{"formula": "tetragonal Co3Fe2Ni3", "sg": "P-4m2, #115", "xc": "PET-OMat-S (machine-learned potential)", "remark": "without LO-TO splitting", "highest-frequency Γ mode without LO–TO splitting [cm⁻¹]": 275}
{"formula": "hexagonal InS", "sg": "P6_3mc, #186", "xc": "PET-OMat-S (machine-learned potential)", "average volume per atom [Å³ per atom]": 29.0, "expt.": "InS (Pnnm): volume 23.29 Å³/atom (diffraction)"}
{"formula": "tetragonal Ca2NbO6Ru", "sg": "P4/mmm, #123", "case": "at 1.5 GPa", "xc": "PBEsol", "average volume per atom [Å³ per atom]": 11.9}
{"formula": "orthorhombic EuSnZn", "sg": "Immm, #71", "xc": "MACE-MPA-0 (machine-learned potential)", "average volume per atom [Å³ per atom]": 25.9}
{"formula": "ZrTiCo2As2", "sg": "P-4m2", "xc": "r2SCAN", "formation energy [eV atom⁻¹]": -0.87}
{"formula": "rutile HfO2", "sg": "P4_2/mnm, #136", "xc": "PBEsol", "calculated smallest direct gap [eV]": 3.924, "expt.": "HfO2 (phase not stated): smallest direct gap 5.9 eV"}
{"formula": "CaMnO3", "sg": "Pm-3m", "case": "at 2.5 GPa", "xc": "PBEsol", "bulk modulus B_0 [GPa]": 210, "expt.": "CaMnO3 (orthorhombic perovskite, Pnma) at ambient pressure: bulk modulus 173.4 GPa (powder, synchrotron XRD in diamond anvil cell)"}
{"formula": "MgCl2", "sg": "Cmcm", "xc": "PBE+D3(BJ)", "remark": "without LO-TO splitting", "highest-frequency Γ mode without LO–TO splitting [cm⁻¹]": 365}
{"formula": "IrCuAl2", "sg": "P4/mmm", "case": "-3% biaxial strain in the (100) plane", "xc": "PET-OMat-S (machine-learned potential)", "average volume per atom [Å³ per atom]": 13.5}
{"formula": "tetragonal Ge5Pb", "sg": "I-4m2, #119", "xc": "PET-MAD-S 1.6 (machine-learned potential)", "C44 [GPa]": 35.43, "Poisson's ratio from the Hill-averaged bulk and shear moduli": 0.276, "longitudinal wave speed c_L in a polycrystal [km s⁻¹]": 3.905, "polycrystalline shear wave velocity [km s⁻¹]": 2.172, "Debye temperature (elastic) [K]": 243.1}
{"formula": "HfSTe", "case": "sheet, biaxially strained in plane by +1%", "xc": "HSE06", "remark": "doubtful", "ionisation energy [eV]": 4.83}
{"formula": "rock salt NZr", "case": "+3% axial strain along [111] at fixed cross-section", "xc": "PET-OMat-S (machine-learned potential)", "ΔE vs. the undeformed cell [meV/atom]": 12.26, "σ (uniaxial, tension positive) [GPa]": 10.67}
{"formula": "hcp Cd", "sg": "P63/mmc", "case": "at 3 GPa", "xc": "PBEsol", "length of lattice vector a [Å]": 2.915, "density [g cm⁻³]": 9.241, "mean nearest-neighbour (NN) spacing [Å]": 2.915, "shortest Cd nearest-neighbour distance [Å]": 2.915, "longest center-to-vertex distance in the Cd coordination polyhedron [Å]": 3.220, "volume change [%]": -4.629, "expt.": "Cd (P63/mmc) at ambient pressure: a = 2.979, c = 5.617 Å (293 K); Cd (hexagonal, P63/mmc) at ambient pressure: density 8.65 g/cm³ (298 K)"}
{"formula": "cubic InPdY", "sg": "F-43m, #216", "xc": "r2SCAN", "average volume per atom [Å³ per atom]": 24.5}
{"formula": "orthorhombic Al3N2P", "sg": "Cmc2_1, #36", "xc": "PBE", "length of lattice vector a [Å]": 10.20, "cell length b [Å]": 5.800, "unit-cell edge length c [Å]": 5.372, "density [g cm⁻³]": 2.926, "mean nearest-neighbour (NN) spacing [Å]": 1.994, "shortest N nearest-neighbour distance [Å]": 1.918}
{"formula": "orthorhombic Cd2Mg2S3Te", "sg": "Pmmm, #47", "xc": "PBEsol", "formation energy [eV atom⁻¹]": -0.81}
{"formula": "tetragonal BaO3Ti", "xc": "PBE", "average volume per atom [Å³ per atom]": 13.4, "expt.": "volume 12.85 Å³/atom (diffraction)"}
{"formula": "trigonal HfO9Pb3Zr2", "sg": "P3m1, #156", "xc": "PBEsol", "direction-averaged hole mass m_h (harmonic mean) [mₑ]": 0.847, "arithmetic mean of the Voigt and Reuss shear moduli [GPa]": 58.49, "isotropic Young's modulus in the Voigt–Reuss–Hill (VRH) scheme [GPa]": 153.4, "C11 [GPa]": 242.4, "C12 [GPa]": 106.3}
{"formula": "monoclinic Ge4MnTa", "sg": "C2/m, #12", "xc": "PBEsol", "average volume per atom [Å³ per atom]": 14.8}
{"formula": "tetragonal Cu8Mg3Pd", "sg": "P-4m2, #115", "xc": "EAM (force field)", "frequency of the lowest Γ-point optical mode (negative values denote imaginary frequencies) [cm⁻¹]": 71.76}
{"formula": "monoclinic C2CsLuO6", "sg": "C2/c, #15", "case": "+1% uniaxial strain parallel to [100]", "xc": "r2SCAN", "length of lattice vector a [Å]": 9.095, "cell length b [Å]": 9.699, "unit-cell edge length c [Å]": 7.573, "density [g cm⁻³]": 4.650, "mean nearest-neighbour (NN) spacing [Å]": 1.549, "shortest O nearest-neighbour distance [Å]": 1.286}
{"formula": "rhombohedral ordered Ga0.5Al0.5Sb", "sg": "R3m, #160", "case": "ε_biax = -1% in the (0001) plane", "xc": "AM05", "calculated band gap E_g [eV]": 0.39}
{"formula": "monoclinic ordered SnS0.5Se0.5", "sg": "P2_1/m, #11", "xc": "HSE06", "calculated band gap E_g [eV]": 0.95}
{"formula": "PbCaTi2O6", "sg": "I-42m", "xc": "LDA", "average volume per atom [Å³ per atom]": 11.3}